First-principles data

| Compound | Symmetry | System | lab value | Theory | Remark | Result |
|---|---|---|---|---|---|---|
| SnO | Cmce | - | SnO (P4/nmm): smallest direct gap 2.27 eV | rev-vdW-DF2 | - | computed minimum direct band gap 1.669 eV |
| Y3IrO | R-3c | - | - | PBEsol | - | cell volume per atom 20 Å³/atom |
| C6Cl4O2 | P21/c | at 1.5 GPa | C6Cl4O2 (P21/c) at ambient pressure: volume 17.01 Å³/atom (100 K, diffraction) | r2SCAN+rVV10 | - | cell volume per atom 15 Å³/atom |
| CsReCl6 | R-3m | - | - | LDA | doubtful: it includes the strain energy of another functional's geometry | heat of formation -1.1 eV atom⁻¹ |
| ordered Mn2Pd4Mg0.5Zn0.5Bi | C2/m | - | - | PBEsol | - | polycrystalline longitudinal sound velocity 3.962 km/s; vt (polycrystal) 1.583 km/s; Debye characteristic temperature from elastic data 212.6 K |
| C2H9N4O4P | Cc | at 2 GPa | - | r2SCAN+D4 | - | computed Eg 5.4 eV |
| HfPt2 | I4/mmm | - | - | PBEsol | without LO-TO splitting | maximum zone-center phonon frequency (no LO-TO splitting) 156 1/cm |
| Ba2SrWSe6 | C2/m | - | - | HSE06 | - | computed minimum direct band gap 0.621 eV |
| Ag7Cu | I4/mmm | - | - | r2SCAN | - | C44 44.74 GPa; isotropic Poisson ratio (VRH) 0.371; polycrystalline longitudinal sound velocity 3.802 km/s; vt (polycrystal) 1.719 km/s; Debye characteristic temperature from elastic data 226.3 K |
| MgVF6 | Cm | - | - | HISS | - | maximum site-projected spin moment 0.828 μ_B |
| AgAlO2 | Pna21 | +1% uniaxial strain along [010] | - | HSE06 | - | strong-absorption onset (α = 10 μm⁻¹) 4.990 eV; R at 589 nm 9.353 %; optical constant n at 589 nm 1.881; imaginary refractive index (589 nm) 0.000; optical constant n at 193 nm 2.103; imaginary refractive index (193 nm) 0.490 |
| Mo3WSe12 | Cm | - | - | r2SCAN+rVV10 | - | computed Eg 0.2 eV |